Computed values

Q: What does HSE06@PBE give for the (11-20) surface plane of PbS2Zn (space group R3m) (t_film = 5.8 Å)?
A: The computed lowest direct band-gap energy E_dir is 2.780 eV.

Task: estimate the HSE06@PBE result for the (11-20) surface of CdZnTe2 (space group R3m) (8.9 Å film).
Answer: computed lowest direct band-gap energy E_dir 2.362 eV

Q: What does GGA-PBEsol give for the (1 1 0) surface plane of zinc-blende CuI (t_film = 10.6 Å)?
A: The computed lowest direct band-gap energy E_dir is 1.595 eV.
As measured, bulk CuI (F-43m) has a band gap of 3.0 eV (approximate).

Q: What does SCAN give for a (110)-oriented slab of HgTe (roughly 12 Å in thickness, outermost Te sites occupied by Se)?
A: The computed lowest direct band-gap energy E_dir is 0.207 eV.

Task: estimate the HSE result for B3 AlP.
Answer: computed lowest direct band-gap energy E_dir 4.216 eV
In experiments on it, the smallest direct gap is 3.62 eV (zincblende, 300 K, excitonic gap, photoluminescence).

Q: What does HSE03 give for a 2D slab of 2H-MoTe2 (space group P6_3/mmc) (1 monolayer)?
A: The computed lowest direct band-gap energy E_dir is 1.355 eV.
When bulk MoTe2 (P63/mmc) is measured, the smallest direct gap is 1.03 eV (room-temperature photoluminescence).

Task: estimate the r²SCAN result for the (11-20) surface plane of HgMgSeTe (space group R3m) (t_film = 8.9 Å).
Answer: computed lowest direct band-gap energy E_dir 1.822 eV

Q: What does PW91 give for the (1 1 0) surface plane of InSb (t_film = 9.4 Å)?
A: The computed lowest direct band-gap energy E_dir is 0.760 eV.
Experimentally, bulk InSb (F-43m) has a band gap of 0.16 eV.